DFT results

According to optB86b-vdW, tetragonal WVIr₂ (P4/mmm) has a volume of 14.4 A^3/atom.
According to DFT-PBEsol, tetragonal Ag₂RhCu (P4mm) has a volume of 14.5 A^3/atom.
According to HSEsol, monoclinic TiNbGe₂Si₂ (C2) has a volume of 14.7 A^3/atom.
According to hybrid DFT (HSE06), orthorhombic Ru₂AgCu₃ (Amm2) has a volume of 13.6 A^3/atom.
According to r²SCAN+D3(BJ), monoclinic AuS (C2/m) ((100) in-plane biaxial strain of -2.25%) has a volume of 21.4 A^3/atom.
At the DFT (r2SCAN) level, AlAsO4 (Cmcm) shows a volume of 10.5 A^3/atom. As measured, AlAsO4 (P3121) has a volume of 13.66 Å³/atom (diffraction).
According to PET-OMAD-S (machine-learned potential), BeHg2Cd2S5 (Imm2) has a volume of 22.5 A^3/atom.
At the WC level, NbRhGe (F-43m) shows a volume of 17.3 A^3/atom.
According to DFT-PBEsol, orthorhombic VRh (Cmmm) (+1.6% uniaxial deformation along [001]) has a volume of 13.2 A^3/atom. Experimentally, unstrained VRh (P4/mmm) has a volume of 13.58 Å³/atom (diffraction).
At the DFT (LDA) level, cubic Rb₂NaHgF₆ (Fm-3m) shows a volume of 15.8 A^3/atom.
According to DFT (r2SCAN), rhombohedral CdB (R-3m) has a volume of 13.6 A^3/atom.
According to PET-OMat-S+D3(BJ) (machine-learned potential), monoclinic W₂SnS₃Se₃ (Cm) ((001) in-plane biaxial strain of +1.6%) has a volume of 21.0 A^3/atom.
According to DFT-PBEsol, hexagonal ZrPt₆Si₄ (P-6m2) has a volume of 15.1 A^3/atom.
According to DFT (r2SCAN), trigonal NbWMoO₉ (P3m1) has a volume of 14.4 A^3/atom.
According to hybrid DFT (HSE06), monoclinic CuAgCdGeS₂Te₂ (C2) has a volume of 25.8 A^3/atom.
According to DFT-PBEsol, monoclinic CaLaZnSbO₆ (Cm) has a volume of 12.4 A^3/atom.
At the hybrid DFT (HSE06) level, tetragonal SrHfPt₂ (P4/mmm) shows a volume of 21.6 A^3/atom.
According to hybrid DFT (HSE06), monoclinic Cd₂Hg₂ZnSe₅ (Cm) has a volume of 27.9 A^3/atom.
At the PET-OMat-S (machine-learned potential) level, rhombohedral NaPSe₂ (R-3m) shows a volume of 22.1 A^3/atom.
According to DFT (r2SCAN), monoclinic NaMgCuSe₂ (P2/c) has a volume of 23.6 A^3/atom.
At the DFT (r2SCAN) level, tetragonal AgCuIn₂S₄ (I-4) (at 4 GPa) shows a volume of 21.7 A^3/atom.
At the PET-MAD-S 1.6+D3(BJ) (machine-learned potential) level, tetragonal KLiMgTe₂ (I-4m2) shows a volume of 29.7 A^3/atom.
According to PET-OMat-S (machine-learned potential), orthorhombic OsPt₅ (Cmmm) has a volume of 15.4 A^3/atom.
According to PET-MAD-S 1.6+D3(BJ) (machine-learned potential), monoclinic K₃GeSe₃ (C2/m) ((010) in-plane biaxial strain of -1.2%) has a volume of 30.2 A^3/atom.
According to r²SCAN+SOC, orthorhombic ReRh₂ (Cmcm) ((010) in-plane biaxial strain of +2%) has a volume of 14.3 A^3/atom.
At the hybrid DFT (HSE06) level, trigonal ZrHfMo (P3m1) shows a volume of 19.7 A^3/atom.
According to optB86b-vdW, zincblende GaSb (F-43m) has a volume of 29.3 A^3/atom.
According to DFT-PBEsol, cubic SnSTe (F-43m) has a volume of 27.9 A^3/atom.
At the DFT (r2SCAN) level, orthorhombic MoRh₂ (Immm) shows a volume of 14.2 A^3/atom.
According to WC, β-RbSiH₃ has a volume of 17.0 A^3/atom.
At the r²SCAN+D3(BJ) level, CsK2AgO2 (I4/mmm) shows a volume of 23.3 A^3/atom.
According to DFT-PBEsol, hexagonal NaBC (P6₃/mmc) ((0001) in-plane biaxial strain of -3%) has a volume of 8.9 A^3/atom.